1. WSe2, sheet: HSE06 calculated bandgap 2.18 eV
2. Ag2NiSn in Fm-3m: LDA V/N 15.9 Å³ per atom
3. orthorhombic BaTiO3, +1.5% strain applied along the [001] axis: GW (G0W0 from PBEsol) calculated smallest direct gap 4.298 eV; vs experiment: unstrained BaTiO3 (tetragonal, P4mm): smallest direct gap 3.05 eV (single crystal, 298 K, from k^2 extrapolation, optical absorption edge)
4. Ca4NiFe8O17 in P1: PBE+U net spin moment 0.40 μ_B/atom
5. CoNi3Si4 in Pm: SevenNet-0 (machine-learned potential) V/N 12.1 Å³ per atom
6. B27 TiSi, +2% strain applied along the [001] axis: LDA (VWN) near-Fermi-level density of states (DOS, window half-width ≈ 0.2 eV) 0.340 states/eV per atom
7. tetragonal ZrOS, (001)-plane biaxial strain: -0.75%: r2SCAN mh* (harmonic average over directions) 0.495 m0
8. Na3GaF6 in Fm-3m: PET-OMat-S (machine-learned potential) V/N 13.8 Å³ per atom
9. zinc-blende GaSb in F-43m, +1.5% biaxial strain in the (110) plane: PBE elastic strain energy 3.741 meV atom⁻¹, mean in-plane stress (negative in compression) 1.410 GPa
10. GaAlAs2 in P3m1: PBE+D3(BJ) calculated bandgap 0.98 eV
11. Cs3Cr2O2F7 in C2/c: PBE+U V/N 19.5 Å³ per atom
12. ordered Ge1.5Si1.5N4 in C2, +2.4% strain applied along the [001] axis: LDA calculated bandgap 3.14 eV
13. WMoS3Se, 2D form, uniaxial strain of -1.6% in the sheet plane, transverse to the shortest primitive vector: PBEsol effective mass of electrons 0.74 m0
14. K2MgHfO4 in C2/m, +2% axial strain along [001] at fixed cross-section: PBE0@PBE calculated bandgap 6.40 eV
15. InGaO3 in R32, (0001)-plane biaxial strain: +1.2%: PBE V/N 11.8 Å³ per atom; vs experiment: unstrained InGaO3 (P63/mmc): volume 11.42 Å³/atom (diffraction)
16. Cu2Cd5 in P63/mmc, +0.75% uniaxial strain along [0001]: PBE+D3(BJ) near-Fermi-level density of states (DOS, window half-width ≈ 0.4 eV) 0.236 states/eV per atom